Simulation summary

PtPdSi2 in P21/m, (010) surface, 3.6 Å film
functional: DFT (PBEsol)
work function: 4.94 eV

GeSSe in P21/m, nanosheet, layer count 2
functional: vdW-DF-cx
work function: 5.71 eV

RuCoSi2 in P21, (001) slab, 4.6 Å slab
functional: DFT (PBEsol)
work function: 4.66 eV

tetrataenite (NiFe), (101) slab, 6.1 Å slab
functional: DFT (PBEsol)
work function: 5.00 eV

CoZnOS in P3m1, (11-20) slab, 5.2 Å slab
functional: DFT-LDA
work function: 5.02 eV

PdNi in P-3m1, (10-10) slab, 6.9 Å slab
functional: DFT (PBEsol)
work function: 5.19 eV

ZrTiSi2 in Pmc21, (010) slab, 10.4 Å slab
functional: DFT (PBEsol)
work function: 3.52 eV

hcp Y in P63/mmc, (0001) surface, 16.7 Å film
functional: DFT-LDA
work function: 2.72 eV
expt.: Y (P63/mmc): work function 3.1 eV (photoelectric measurement)

Na2Li4InSb in R-3m, (10-10) surface, 4.2 Å film
functional: DFT (PBEsol)
work function: 2.56 eV

fcc Al, (111) slab, 11.7 Å slab
functional: WC
work function: 4.14 eV
expt.: work function 4.25 eV (fcc, (111) face)

Ni2In3, film with its surfaces parallel to the (0001) planes, thickness ~11 Å, Si replacing the outermost In atoms
functional: rVV10
work function: 5.07 eV

TaMoN2 in P-3m1, (10-10) slab, 10.0 Å slab
functional: DFT (PBEsol)
work function: 4.31 eV

Nb2CN in Imm2, (100) slab, 9.0 Å slab
functional: DFT (PBE)
work function: 3.96 eV

TaWSe4, neutral W vacancy in a sheet, 36-atom cell
functional: r2SCAN meta-GGA
work function: 5.49 eV

LuYPCl in R3m, (11-20) surface, 7.8 Å film
functional: DFT (PBEsol)
work function: 3.08 eV

Ta2AsP in Imm2, (100) slab, 8.4 Å slab
functional: DFT (PBEsol)
work function: 4.80 eV

face-centered cubic Sn, (311) slab, 8.6 Å slab
functional: DFT (PBEsol)
remark: doubtful: the cells may differ in a second way, such as a distortion that only some of them made, so their differences needn't come from the stated change
work function: 3.97 eV
expt.: Sn (β (white), I41/amd): work function 4.42 eV (photoelectric)

HfS2, Sb substituting for S in a sheet, x_Sb = 4.17%
functional: DFT (PBE)
work function: 5.68 eV

SnGe in P63/mmc, (11-20) slab, 8.2 Å slab
functional: DFT-LDA
work function: 4.50 eV

Pt2CdZn in P4/mmm, (110) surface, 6.1 Å film
functional: DFT (PBEsol)
work function: 4.79 eV

NbS2 in I41/amd, (001) surface, 4.8 Å film
functional: DFT (PBEsol)
work function: 4.94 eV

MnCo in P-6m2, (11-20) slab, 8.5 Å slab
functional: r2SCAN meta-GGA
remark: doubtful
work function: 4.41 eV

TiV3Al2C2 in P3m1, (11-20) slab, 5.8 Å slab
functional: r2SCAN meta-GGA
work function: 3.74 eV

LiPd2Sn in Fm-3m, (110) slab, 6.7 Å slab
functional: DFT (PBE)
work function: 4.07 eV